Computed values

Hg2BeSTe2 (space group Imm2) by SevenNet-0 (machine-learned potential) (remark: doubtful: it relaxed to a cell whose proportions differ from the given one's by over 8%) → formation energy -0.24 eV per atom
orthorhombic ordered Ga<sub>0.75</sub>Al<sub>0.25</sub>P<sub>0.75</sub>Sb<sub>0.25</sub> (space group Amm2) by PET-MAD-S 1.6 (machine-learned potential) → formation energy -0.40 eV per atom
orthorhombic tridymite (SiO2) (space group C2221) by BLYP → formation energy -2.90 eV per atom [measured: SiO2 (phase not stated): formation enthalpy -3.147 eV/atom (298.15 K, solid)]
tetragonal ScInAlN<sub>3</sub> (space group I4mm) by PET-OMat-S (machine-learned potential) → formation energy -0.83 eV per atom
cubic Y<sub>3</sub>InN<sub>4</sub> (space group Pm-3m) by WC (remark: doubtful: it includes the strain energy of another functional's geometry) → formation energy -1.33 eV per atom
HfSnO4 (space group I41/a) by rSCAN (remark: doubtful: it includes the strain energy of another functional's geometry) → formation energy -2.83 eV per atom
orthorhombic CaMn<sub>2</sub>PbO<sub>6</sub> (space group Amm2) by PBE+U → formation energy -2.02 eV per atom
orthorhombic TaNbRu<sub>5</sub>Ir (space group Pmm2) by PET-OMat-S (machine-learned potential) → formation energy -0.24 eV per atom
monoclinic ordered Sn<sub>0.625</sub>Ge<sub>0.375</sub>O (space group Cm) by rVV10 → formation energy -1.30 eV per atom
trigonal ordered MgS<sub>0.5</sub>Se<sub>0.25</sub>Te<sub>0.25</sub> (space group P3m1) by AM05 (remark: doubtful: it includes the strain energy of another functional's geometry) → formation energy -1.13 eV per atom
tetragonal KLuSn<sub>2</sub>O<sub>6</sub> (space group P4/mmm) by PBEsol → formation energy -2.10 eV per atom
monoclinic ordered In<sub>0.25</sub>Ga<sub>0.5</sub>Al<sub>0.25</sub>Sb (space group Cm) by PET-OMAD-S (machine-learned potential) → formation energy -0.09 eV per atom
2H-SiC by revTPSS → formation energy -0.37 eV per atom [measured: SiC (cubic, F-43m): formation enthalpy -66.9 kJ/mol, or -0.347 eV/atom (298 K)]
tetragonal MnPtSn (space group P4<sub>2</sub>/mmc) by PBEsol → formation energy -0.20 eV per atom
SnWO5 (space group Pm) by PBE → formation energy -1.78 eV per atom
hexagonal ordered Ta<sub>0.8</sub>Nb<sub>0.2</sub>N (space group P-6m2) by r2SCAN → formation energy -1.36 eV per atom
tetragonal ordered HfTa<sub>0.5</sub>Nb<sub>0.5</sub>C<sub>2</sub> (space group I4/mmm) by PBEsol (remark: doubtful: it includes the strain energy of another functional's geometry) → formation energy -0.84 eV per atom
Cu2Ta2O7 (space group C2) by PBE → formation energy -1.89 eV per atom
LiPF4 (space group P-43m) by PBEsol → formation energy -2.08 eV per atom
orthorhombic TaSiCSn (space group Pmm2) by rev-vdW-DF2 (remark: doubtful: it includes the strain energy of another functional's geometry) → formation energy 0.63 eV per atom
tetragonal Sn<sub>2</sub>TiTaO<sub>6</sub> (space group P4/mmm) by r2SCAN → formation energy -2.28 eV per atom
cubic HfSiO<sub>4</sub> (space group F-43m) by LDA → formation energy -3.23 eV per atom [measured: HfSiO4 (hafnon (zircon structure), I41/amd): formation enthalpy -2050.6 kJ/mol (298 K, drop solution calorimetry)]
tetragonal Hf<sub>2</sub>N<sub>2</sub>O (space group I4/mmm) by SevenNet-l3i5 (machine-learned potential) → formation energy -2.27 eV per atom
trigonal MgZn<sub>2</sub>Te<sub>3</sub> (space group P3m1) by PBE → formation energy -0.58 eV per atom
TaWS4 (space group P-6m2) by PBE (remark: doubtful: it includes the strain energy of another functional's geometry) → formation energy -0.98 eV per atom
orthorhombic HfTi<sub>2</sub>SiO<sub>8</sub> (space group Pmmm) by PBEsol → formation energy -2.96 eV per atom
trigonal GeSSe (space group P3m1) by LDA (remark: doubtful: it includes the strain energy of another functional's geometry) → formation energy -0.24 eV per atom
CaSc2Sn2 (space group P4mm) by PET-OMAD-S (machine-learned potential) → formation energy -0.30 eV per atom
tetragonal AgCuIn (space group I4mm) by PET-OMAD-S (machine-learned potential) → formation energy 0.04 eV per atom
A15 Nb<sub>3</sub>Sn (space group Pm-3n) by PBEsol → formation energy -0.22 eV per atom [measured: NbSn0.3333 (alloy, Pm-3n): formation enthalpy -21.59 kJ/mol (298 K, Knudsen effusion mass spectrometry at high temperature)]
tetragonal Sr<sub>2</sub>RuPbO<sub>6</sub> (space group I4/m) by MACE-MPA-0 (machine-learned potential) → formation energy -1.88 eV per atom
monoclinic In<sub>2</sub>FeNiO<sub>6</sub> (space group C2/c) by PBE+U → formation energy -1.56 eV per atom